We ran r2SCAN on Ca2PbMoO6 [R3] and found that its density is 5.82 g/cm³, its energy above competing phases is 71 meV/atom and its cohesive energy is 5.44 eV/atom. We ran r2SCAN on Li3FeMoO5 [P-1] and found that its net magnetic moment is 0.40 μB/atom. When zirconium nitride iodide (ZrNI) [C2/c] is calculated with r²SCAN, of the electrons alone, at long wavelengths, the refractive index is 2.358 and the birefringence is 0.527. We ran r²SCAN+rVV10 on K5Ti3O6F5 [P21] and found that its density is 3.32 g/cm³, its energy above competing phases is 41 meV/atom and its cohesive energy is 5.29 eV/atom. When Na3AlF6 [R3] is calculated with r²SCAN, for one domain at 0 K, the size of the longitudinal piezoelectric coefficient d along c is 25.4 pC/N. We ran r2SCAN on BiGaO3 [R3c] and found that its density is 8.95 g/cm³, its energy above competing phases is 51 meV/atom and its cohesive energy is 4.38 eV/atom. When KGaAs [P4/nmm] is calculated with r2SCAN, the share of sunlight that a flat surface absorbs is 55 %, the plasmonic quality −ε1/ε2 at 555 nm is 0.00, the reflectance at 555 nm is 30 %, the transmittance of daylight through a film 10 nm thick is 34 % and the contrast of the reflectance between polarisations at 555 nm is 8 points. When Sc3AlN [Pm-3m] is calculated with PBEsol, the net magnetic moment is 0.00 μB/atom. We ran r²SCAN, of the electrons alone, at long wavelengths on MgBe2Cl6 [C2/m] and found that its birefringence is 0.039 and its refractive index is 1.706. We ran r2SCAN on KAsH2 [Imm2] and found that its static dielectric constant is 5.9. We ran r2SCAN on KZn4P3 [R-3m] and found that its formation energy is -0.41 eV/atom. When rubidium tungstate (Rb2WO4) [C2/m] is calculated with r2SCAN, the volume is 20.4 Å³/atom. When Rb2WO4 (C2/m) is measured, the volume is 20.38 Å³/atom (diffraction).